Calculated properties

We ran r2SCAN on Nd$_3$CuAl$_5$ (P$\bar{6}$2m, No. 189) (remark: 4f moments left out) and found that its total magnetic moment per atom is 0.00 Bohr magnetons per atom.
When K$_3$SbSe$_4$ (potassium tetraselenoantimonate) (Cmc2$_1$, No. 36) is calculated with r2SCAN+rVV10, the total magnetic moment per atom is 0.00 Bohr magnetons per atom.
When InP containing 1.2×10¹⁵ zinc atoms per cm³ and subjected to +0.56% strain is calculated with VASP (r2SCAN) (remark: the next with an even envelope), the energy gap to the next level is 26.0 meV.
When Ca(H2PO2)2 (C2/c) is calculated with a hybrid's calculation of manganese's light (HSE06 ΔSCF on r2SCAN+U's structure, scaled to measurement), the Mn²⁺ emission energy is 2.12 eV.
In the lab, NaScO2 (R-3m) shows a volume of 11.77 Å³/atom (diffraction). When NaScO2 (P63/mmc) is calculated with BEEF-vdW, the mean atomic volume is 12.2 Å^3/atom.
We ran r2SCAN on RbLiZnO$_2$ (I$\bar{4}$m2, No. 119) and found that its ρ is 4.51 g/cm3, its energy relative to the most stable decomposition products is -23 meV/atom and its cohesive energy of the solid is 3.58 eV/atom.
When HgCr$_2$O$_7$ (C2, No. 5) is calculated with HSE06, the calculated E$_g$ is 3.01 eV.
We ran r2SCAN on ZrSi2-type LuGe$_2$ and found that its mean atomic volume is 20.0 Å^3/atom.
We ran HSE06 on Rb$_2$Zn$_3$S$_4$ (Ibam, No. 72) and found that its calculated E$_g$ is 3.83 eV.
When A15 Nb$_3$Ga is calculated with r2SCAN, the total magnetic moment per atom is 0.00 Bohr magnetons per atom.
We ran r2SCAN+rVV10 on BeInGaTe$_4$ (I$\bar{4}$, No. 82) and found that its ρ is 5.56 g/cm3 and its energy relative to the most stable decomposition products is 11 meV/atom.
We ran our DFT code (r2SCAN) on Al4AsSb3 on Ga3InAs4 at +1% strain, cation first (remark: positive if it keeps its carrier in the second material) and found that its conduction band discontinuity is 0.794 eV.
When SiC: 4H-SiC with 3 C, 1 P and 1 H added, and 1 Si removed, in charge state +1, structure 0d585f is calculated with our DFT code (PBEsol), the energy relative to the initial configuration is -0.77 eV.
We ran PBE on C15 LaRu$_2$ (Fd$\bar{3}$m, No. 227) and found that its ρ is 9.88 g/cm3, its cohesive energy of the solid is 6.00 eV/atom and its Fermi-level density of states is 1.30 per eV per atom.
When ZnTe, doped with 10^20.2 cm⁻³ As, grown at 900 °C with anion share 0.23 and 10^−1 bar of hydrogen, annealed at 500 °C is calculated with VASP (PBEsol with hybrid band edges) (remark: in holes, at the solubility limit), the log10 of the doping limit per cubic centimeter is 19.34.
We ran r2SCAN on YNi$_2$B$_2$C (yttrium nickel borocarbide) (I4/mmm, No. 139) and found that its mean atomic volume is 10.7 Å^3/atom.
We ran r2SCAN ΔSCF with a full core hole on H–Si–Si–CH3 dimers and found that its Si 2p core-level shift of the right atom is 0.31 eV.
When Mg$_2$GaTaO$_6$ (R3, No. 146) is calculated with r2SCAN+rVV10, the ρ is 6.36 g/cm3 and the cohesive energy of the solid is 6.08 eV/atom.
When 10^18.87 cm⁻³ Zn-doped GaSb from growth at 400 °C and anion share 0.6 is calculated with our DFT code (r2SCAN) (remark: an upper limit), the log10 of the compensating charge concentration in cm⁻³ is 12.
Measurements on NaNO2 (Imm2) find a density of 2.168 g/cm³ (given as specific gravity). When NaNO2 (Imm2) is calculated with r2SCAN+rVV10, the ρ is 2.27 g/cm3 and the cohesive energy of the solid is 3.88 eV/atom.
We ran r2SCAN on GeO (P21/c) and found that its ρ is 4.45 g/cm3, its energy relative to the most stable decomposition products is 126 meV/atom and its cohesive energy of the solid is 4.57 eV/atom.
We ran VASP (PBEsol) on 10^17 cm⁻³ P-doped ZnTe from growth at 600 °C and anion share 0.9 (remark: an upper limit) and found that its log10 of the compensating charge concentration in cm⁻³ is 12.
We ran r2SCAN on LuSnSbO$_6$ (P2$_1$/c, No. 14) and found that its mean atomic volume is 12.3 Å^3/atom.
When NaAlGeO$_4$ (Pc, No. 7) is calculated with r2SCAN, the mean atomic volume is 14.0 Å^3/atom.